DFT results

Compound; Symmetry; Case; Theory; Remark; Result; measured
nickel diselenide; P-3m1; (0001) plane strained biaxially by -1.2%; r2SCAN+rVV10; -; volume 17.9 Å³ per atom; unstrained NiSe2 (Pa-3): volume = 17.67 Å³/atom (diffraction)
SnSi7 (tin silicide); P3m1; (0001) plane strained biaxially by +2.4%; revTPSS; -; density of states within about 0.2 eV of the Fermi level 0.077 states/eV per atom; -
Rb4HCl2Br; P2/m; -; PBEsol; doubtful; electron effective mass 0.90 electron masses; -
Si2Te; Cmcm; at 2 GPa; r2SCAN+rVV10; -; lowest optical phonon at the zone centre (negative if imaginary) 34.52 cm⁻¹; -